Task: estimate the hybrid DFT (HSE06) result for Sn1 Ti3 (No. 223).
Answer: atomic volume 17.7 Å^3/atom

Task: estimate the DFT-PBEsol result for CdZrGeO5 (C2/c).
Answer: atomic volume 14.3 Å^3/atom

Measurements on Ga1 Li2 Pt1 (F-43m) find a volume of 13.97 Å³/atom (diffraction).
Task: estimate the vdW-DF2 result for Ga1 Li2 Pt1 (No. 216).
Answer: atomic volume 15.1 Å^3/atom

Task: estimate the DFT (LDA) result for ordered Sn₀.₈₇₅Ge₀.₁₂₅AsSe (No. 3).
Answer: atomic volume 26.7 Å^3/atom